compound & space group & system & method & remark & result & experiment \\
\hline
ZrAgIn2 & P4/mmm & - & r2SCAN & - & a-axis lattice constant 4.434 Å; unit-cell parameter c 4.225 Å; D_calc 8.571 g/cm^3; average nearest-neighbour interatomic distance 3.062 Å; avg. distance from In to its 12 NNs 3.087 Å & - \\
In2Al4As3Sb3 & P3m1 & - & PBEsol & - & a-axis lattice constant 4.273 Å; unit-cell parameter c 21.01 Å & - \\
Ba2Sr2Ca3 & R-3m & - & r2SCAN & - & a-axis lattice constant 6.682 Å; unit-cell parameter c 28.47 Å & - \\
LiVSi2O6 pyroxene & - & - & HSE06 & - & a-axis lattice constant 9.654 Å; lattice parameter b 8.794 Å; unit-cell parameter c 5.295 Å; D_calc 3.322 g/cm^3; average nearest-neighbour interatomic distance 1.691 Å; β (conventional cell) 110.9 ° & a = 9.634, b = 8.586, c = 5.304 Å (monoclinic pyroxene, 300 K, X-ray powder diffraction, on the paper's own axes) \\
TaCoNi & I4mm, #107 & - & PBEsol & - & a-axis lattice constant 3.102 Å; unit-cell parameter c 7.894 Å; D_calc 13.06 g/cm^3; average nearest-neighbour interatomic distance 2.549 Å; shortest interatomic distance 2.541 Å & - \\
NbW3S7Te & P3m1, #156 & phosphorus incorporated on the sulfur sublattice (P_S) (site 4 of 7), 1/21 substitution & r2SCAN+D3(BJ) & - & a-axis lattice constant 3.258 Å; unit-cell parameter c 24.86 Å; ⟨d⟩ from the doped site to its 3 NNs 2.424 Å; ΔV_atom/V_atom -0.367 % & - \\
wolframite-type ScNbO4 & P2/c & Pb substituting for Sc, 1 in 4 & r2SCAN & - & a-axis lattice constant 4.888 Å; lattice parameter b 5.742 Å; unit-cell parameter c 5.152 Å; ⟨d⟩ from the doped site to its 6 NNs 2.289 Å; ΔV_atom/V_atom 3.499 % & - \\
Co2PtCu2 & Immm, #71 & - & r2SCAN & - & a-axis lattice constant 2.630 Å; lattice parameter b 3.580 Å; unit-cell parameter c 12.89 Å; D_calc 12.04 g/cm^3; average nearest-neighbour interatomic distance 2.475 Å; shortest interatomic distance 2.444 Å & - \\
WInO4 & P21/c, #14 & sulfur incorporated on the oxygen sublattice (S_O) (2-fold site), 1/16 substitution & r2SCAN & - & a-axis lattice constant 5.794 Å; lattice parameter b 4.847 Å; unit-cell parameter c 5.862 Å; ⟨d⟩ from the doped site to its 2 NNs 2.312 Å; ΔV_atom/V_atom 5.431 % & - \\
2H-gallium(III) phosphide & - & niobium incorporated on the gallium sublattice (Nb_Ga), 1/18 substitution & r2SCAN & - & a-axis lattice constant 3.856 Å; unit-cell parameter c 6.354 Å; ⟨d⟩ from the doped site to its 4 NNs 2.448 Å; ΔV_atom/V_atom 1.140 % & - \\
digallium pentatelluride & I4/m, #87 & palladium incorporated on the tellurium sublattice (Pd_Te) (4-fold site), 1/20 substitution & r2SCAN & - & a-axis lattice constant 8.051 Å; unit-cell parameter c 6.922 Å; ⟨d⟩ from the doped site to its 4 NNs 2.682 Å; ΔV_atom/V_atom -2.206 % & - \\
Y3InN2 & P63/mmc, #194 & bismuth incorporated on the yttrium sublattice (Bi_Y) (3-fold site), 1/18 substitution & r2SCAN & - & a-axis lattice constant 3.509 Å; unit-cell parameter c 21.64 Å; ⟨d⟩ from the doped site to its 3 NNs 3.012 Å; ΔV_atom/V_atom 1.504 % & - \\
AuAg5 & Pm, #6 & - & PBEsol & - & a-axis lattice constant 2.876 Å; lattice parameter b 4.724 Å; unit-cell parameter c 7.545 Å; D_calc 12.14 g/cm^3; average nearest-neighbour interatomic distance 2.848 Å; avg. distance from Au to its 12 NNs 2.877 Å & - \\
lanthanum trifluoride & P63/m, #176 & - & r2SCAN & - & a-axis lattice constant 6.261 Å; unit-cell parameter c 3.886 Å & - \\
Ba2CaO3 & Immm, #71 & - & r2SCAN & - & a-axis lattice constant 3.691 Å; lattice parameter b 5.318 Å; unit-cell parameter c 11.44 Å; D_calc 5.365 g/cm^3; average nearest-neighbour interatomic distance 2.553 Å; avg. distance from Ca to its 6 NNs 2.532 Å & - \\
Ag2InNiF8 & P2/m, #10 & - & rVV10 & - & a-axis lattice constant 5.209 Å; lattice parameter b 6.524 Å; unit-cell parameter c 5.219 Å & - \\
Hf6NO & R-3, #148 & - & r2SCAN & - & a-axis lattice constant 5.560 Å; unit-cell parameter c 15.46 Å & - \\
LMP & Cmcm, #63 & - & PBEsol & not the ground state & a-axis lattice constant 5.570 Å; lattice parameter b 8.340 Å; unit-cell parameter c 6.234 Å & - \\
ordered Mg0.5Cd0.5S0.75Te0.25 & P3m1, #156 & selenium incorporated on the tellurium sublattice (Se_Te), 1/4 substitution & r2SCAN & - & a-axis lattice constant 4.198 Å; unit-cell parameter c 13.61 Å; ⟨d⟩ from the doped site to its 4 NNs 2.616 Å; ΔV_atom/V_atom -1.421 % & - \\
Ca2Ga7Ge & P-4m2, #115 & - & r2SCAN & - & a-axis lattice constant 4.404 Å; unit-cell parameter c 10.40 Å & - \\
Al2GeS & I-42d, #122 & - & r2SCAN & - & a-axis lattice constant 5.557 Å; unit-cell parameter c 11.30 Å; D_calc 3.019 g/cm^3; average nearest-neighbour interatomic distance 2.418 Å; shortest interatomic distance 2.417 Å & - \\
Hf2Cu2Ga & P4/mbm, #127 & - & r2SCAN & - & a-axis lattice constant 6.533 Å; unit-cell parameter c 3.841 Å; D_calc 11.22 g/cm^3; average nearest-neighbour interatomic distance 2.543 Å; shortest interatomic distance 2.410 Å & - \\
ordered Rb0.5K0.5SnBi & P3m1, #156 & antimony incorporated on the bismuth sublattice (Sb_Bi) (site 2 of 2), 1/8 substitution & r2SCAN & - & a-axis lattice constant 4.545 Å; unit-cell parameter c 13.33 Å; ⟨d⟩ from the doped site to its 3 NNs 2.938 Å; ΔV_atom/V_atom -0.641 % & - \\
Mg3Ga & Pmmn & Al substituting for Ga, 1 in 8 & r2SCAN & - & a-axis lattice constant 4.837 Å; lattice parameter b 6.080 Å; unit-cell parameter c 5.491 Å; ⟨d⟩ from the doped site to its 12 NNs 3.051 Å; ΔV_atom/V_atom 0.331 % & - \\